First-principles data

RhTiAs (F$\bar{4}$3m, No. 216) / DFT-r2SCAN (remark: without LO-TO splitting) / highest phonon wavenumber at q = 0 (without LO–TO splitting): 255 cm^-1
ordered Mg$_{0.5}$Zn$_{0.5}$KH$_{3}$ (Fm$\bar{3}$m, No. 225) / DFT-PBEsol (remark: doubtful: the gap is so narrow that the bands may be inverted) / electron band mass: 0.28 m0
Ti3Zr (P-6m2) / HISS+SOC / theoretical E$_{g}$: 0.0 eV [experimental value: Ti0.75Zr0.25 (alloy, α (hcp), P63/mmc): band gap 0 eV (a metal, no gap)]
tetradymite-type Bi$_{2}$Te$_{2}$Se, +1.5% uniaxial strain parallel to [1$\bar{1}$00] / DFT (LDA) (remark: doubtful: the gap is so narrow that the bands may be crossed or inverted) / theoretical E$_{g}$^dir: 0.123 eV [experimental value: unstrained Bi2Te2Se (R-3m): band gap 0.3 eV]
ordered HgTeSe$_{1.5}$S$_{0.5}$ (Cm, No. 8), under biaxial strain of +0.75% in the (001) plane / r2SCAN+D3(BJ) / average volume per atom: 27 Å^3/atom
ZnPtSrBa (R3m, No. 160) / HSE12+SOC (remark: doubtful) / mean carrier speed at the Fermi energy: 4.419 10⁵ m/s
ordered InP$_{0.5}$As$_{0.375}$Sb$_{0.125}$ (P3m1, No. 156) / PET-MAD-S 1.6+D3(BJ) (machine-learned potential) / elastic stiffness constant C$_{44}$: 22.02 GPa / Poisson's ratio (Hill): 0.309 / H$_{V}$ (empirical estimate): 3.977 GPa / isotropic aggregate V$_{P}$: 4.254 km s⁻¹ / polycrystalline transverse sound velocity: 2.236 km s⁻¹ / Debye temperature (elastic): 247.0 K
SnPt$_{2}$Au (P4/mmm, No. 123) / optB88-vdW (remark: without LO-TO splitting) / highest phonon wavenumber at q = 0 (without LO–TO splitting): 155 cm^-1
NbCaO$_{3}$ (R$\bar{3}$c, No. 167) / AM05 / average volume per atom: 12 Å^3/atom
ditantalum carbide (Ta$_{2}$C) (R$\bar{3}$m, No. 166) / HSEsol / average volume per atom: 14 Å^3/atom [experimental value: Ta2C (P-3m1): volume 13.77 Å³/atom (293 K, diffraction)]
SrRuFeGe2 (F222) / DFT-HSE06 / net magnetization: 0.5 μ_B/atom
GdAgGa2Al (I-4m2) / DFT-r2SCAN / D(E) averaged from about 0.2 eV below to about 0.2 eV above E$_{F}$: 0.219 states/eV per atom / spin polarization P close to the Fermi level: -4.73 % / G$_{Hill}$: 55.51 GPa / VRH Young's modulus: 137.9 GPa / elastic stiffness constant C$_{11}$: 152.1 GPa / elastic stiffness constant C$_{12}$: 47.56 GPa